DFT results

AM05 predicts that hexagonal Ag1 Sc1 Sn1 in P-6m2 (on the lattice of ScAgGa) has a DOS near E_F (about ±0.2 eV) of 0.529 states/eV per atom and a Fermi velocity averaged over the Fermi surface of 4.908 10⁵ m/s.
HSE predicts that tetragonal ordered TaNbGe0.5Si0.5 in P4mm (remark: without LO-TO splitting) has a highest Γ-point phonon frequency of 407 cm-1.
r²SCAN gives BaSr3Sn2S8 in C2 an atomic volume of 29 A^3/atom.
WC predicts that orthorhombic ordered In0.75Ga0.25As in Amm2 has a ΔE_mix vs. P42/mnm InAs and P42/mnm GaAs of 13.13 meV atom⁻¹.
rev-vdW-DF2 predicts that CsKWO2F4 in Cm (+1.5% biaxial strain in the (001) plane) has a theoretical band-gap energy of 2.7 eV.
r²SCAN gives monoclinic Hf1 Mo1 Ta1 W1 in Pm a ΔH_f of 0.0 eV per atom.
SevenNet-0 (machine-learned potential) gives tetragonal Ga1 La1 Mn1 in P4/nmm (remark: not the ground state) a lowest zone-center optical phonon frequency (negative if imaginary) of 49.93 cm-1.
r²SCAN predicts that rhombohedral Au1 Ba2 Cu1 in R3m has a ρ_0λ within the basal plane of 52.30 10⁻¹⁶ Ω m² and a c-axis resistivity–mean free path product of 40.96 10⁻¹⁶ Ω m².
rVV10 predicts that triclinic Mo3 S2 Se3 Te1 in P1 (remark: without LO-TO splitting) has a highest Γ-point phonon frequency of 424 cm-1.
r²SCAN gives PtAg in P-6m2 a lowest zone-center optical phonon frequency (negative if imaginary) of 59.54 cm-1, a phonon resistivity ρ_ph perpendicular to c at room temperature of 4.374 micro-ohm cm, a phonon contribution to the c-axis resistivity at room temperature of 4.553 micro-ohm cm, an electron-phonon coupling constant λ of 0.234 and a mean free path of electrons at room temperature of 23.39 nm.
GGA-PBEsol predicts that trigonal Ba1 Ir1 O6 Pd1 in P312 (-2.4% biaxial strain in the (0001) plane) (remark: without LO-TO splitting) has a highest Γ-point phonon frequency of 683 cm-1.
r²SCAN gives orthorhombic Br3 Cl3 Cs2 Li4 in I222 an atomic volume of 28 A^3/atom.
r²SCAN predicts that orthorhombic Al1 As1 B1 N1 in Pmm2 has a ΔH_f of -0.3 eV per atom.
GGA-PBEsol predicts that rhombohedral Ga1 Hf2 Mn3 in R-3m (+0.5% biaxial strain in the (0001) plane) (remark: without LO-TO splitting) has a highest Γ-point phonon frequency of 350 cm-1.
LAK gives monoclinic Ac1 As4 K2 La1 Li4 in C2/m (+0.5% biaxial strain in the (001) plane) a theoretical band-gap energy of 1.5 eV.
HSE predicts that monoclinic ordered Mo0.25W0.75O3 in Pm (-0.8% biaxial strain in the (001) plane) has an energy difference ΔE with respect to the unstrained lattice of 1.661 meV atom⁻¹ and an avg. in-plane stress (+ = tension) of -2.378 GPa.
MS-PBEl predicts that tetragonal Ba2 Cd1 O6 W1 in I4/m (remark: doubtful) has an average electron effective mass of 1.98 m₀.
GGA-PBEsol gives monoclinic Mo5 Nb1 Ti2 in C2/m (remark: without LO-TO splitting) a highest Γ-point phonon frequency of 306 cm-1.
LDA predicts that tetragonal Bi1 In4 Sb3 in I4mm (remark: doubtful: it relaxed to a cell whose proportions differ from the given one's by over 8%) has an atomic volume of 28 A^3/atom.
OFR2 predicts that CaMg2Al6C6 in P-31m has a directional harmonic mean hole mass ⟨1/m_h*⟩⁻¹ of 0.661 m₀ and a ΔE_mix vs. P-3m1 MgAl2C2 and P-3m1 CaAl2C2 of 17.55 meV atom⁻¹.
GGA-PBEsol predicts that tetragonal Au2 Cl4 Zn1 in I-42m has an atomic volume of 26 A^3/atom.
In experiments on Sn2 Ta1 (Fddd), the volume is 22.04 Å³/atom (diffraction). AM05 gives tetragonal Sn2 Ta1 in I4/mcm an atomic volume of 22 A^3/atom.
PBEsol+D3(BJ) predicts that tetragonal ordered Mg0.5Zn0.5PbAs2 in I-4 has an atomic volume of 27 A^3/atom.
GGA-PBEsol predicts that tetragonal ordered In0.5Ga0.5BN2 in I-42m has an elastic stiffness constant C13 of 167.7 GPa, an elastic stiffness constant C33 of 448.8 GPa, an elastic stiffness constant C44 of 156.6 GPa, a Poisson's ratio (Hill) of 0.256, a Vickers hardness (empirical model) of 21.08 GPa and a longitudinal sound speed in the polycrystalline material of 8.444 km s⁻¹.
HSE predicts that orthorhombic Li2 O2 Pt1 in Immm has a theoretical direct band gap of 3.763 eV.
r²SCAN gives tetragonal ordered HfRhAs0.5P0.5 in P-4m2 a theoretical direct band gap of 0.964 eV.
r²SCAN predicts that Au2Al2Se3Te in C2 (at 4 GPa) has a distance from Se to its farthest first-shell neighbor of 2.500 Å and a volume change of -9.833 %.
GGA-PBEsol gives monoclinic ordered Cd0.25Zn0.75Se0.5S0.25Te0.25 in Cm an average electron effective mass of 0.09 m₀.
HISS predicts that Lu5In in P4/mmm has an atomic volume of 29 A^3/atom.
PET-OMat-S (machine-learned potential) gives TaNbCo2Si2 in P-4m2 an atomic volume of 15 A^3/atom.
GGA-PBEsol gives cubic ordered Hf0.5Ti0.5W2 in F-43m a DOS near E_F (about ±0.4 eV) of 0.478 states/eV per atom and a max. Γ phonon freq. (computed cell) of 284.7 cm-1.
r²SCAN predicts that hexagonal ordered In0.5Al0.5O in P6_3/mmc (remark: without LO-TO splitting) has a highest Γ-point phonon frequency of 799 cm-1.